| Crystal | Symmetry | System | experimental value | Functional | Remark | Result |
|---|---|---|---|---|---|---|
| rocksalt gallium(III) nitride | Fm-3m, No. 225 | - | GaN (P63mc): formation enthalpy -37.7 kcal/mol (standard heat of formation extracted from N2 equilibrium pressure curve, equilibrium N2 pressure) | r2SCANh | - | E_f -0.2 eV per atom |
| CuSbF7 | Imma | bands: r2scan, kelvin: 600 | - | r2SCAN+DMFT on the frontier bands at 600 K, paramagnetic | - | theoretical electronic gap of the paramagnetic phase from dynamical mean-field theory applied to the frontier bands 4.6 eV; long-lived local moment along one axis from paramagnetic DMFT on the frontier bands 1 Bohr magnetons; instantaneous local magnetic moment along one axis from DMFT on the frontier bands 1 Bohr magnetons |
| holmium lutetium oxide (HoLuO3) | R32, No. 155 | - | - | DFT-HSE06 | 4f levels left out | theoretical band gap E_g 5.8 eV |
| NaInO2 | R-3m | - | optical gap 3.85 eV (from a Tauc plot, at an unstated temperature, by diffuse reflectance, on a powder) | r2SCANh | - | theoretical band gap E_g 3.5 eV |
| AgBrHgS | Pmma, No. 51 | - | volume 26.49 Å³/atom (diffraction) | r2SCAN+D4 | - | volume per atom 27 A^3/atom |
| sodium barium copper oxide (NaBa2CuO4) | I4/mmm, No. 139 | - | - | DFT-PBE | - | E_f -1.8 eV per atom |
| calcium rhodium oxide (CaRh2O4) | Pnma, No. 62 | - | - | DFT-r2SCAN | - | shear modulus μ 88 GPa; Young's modulus (Y) 230 GPa |
| monoclinic terbium sesquioxide | - | - | - | PET-OMat corrected by r2SCAN | - | abs(mean α_L) over 300–1200 K 11.1 ×10⁻⁶ K⁻¹; CTE anisotropy Δα (max − min over a, b and c) between 300 K and 1200 K, from MD using a DFT-corrected force field 3.3 ×10⁻⁶ K⁻¹ |
| titanium iron cobalt germanide (TiFeCoGe) | P4/nmm, No. 129 | - | - | DFT-r2SCAN | - | compression modulus 176 GPa |
| manganese technetium oxide (MnTcO4) | I4_1md, No. 109 | - | - | DFT-r2SCAN | - | density ρ 5.93 g/cm³; decomposition energy (negative if stable) 10 meV per atom; cohesive energy E_c 5.30 eV per atom; DOS at the Fermi level 0.27 per eV per atom |
| yttrium manganese iron oxide (YMnFeO4) | C2/m, No. 12 | - | - | DFT-r2SCAN | - | volume per atom 13 A^3/atom |
| LaBiO2Se | Cmcm | - | - | HSE06+D3 | - | E_f -2.2 eV per atom |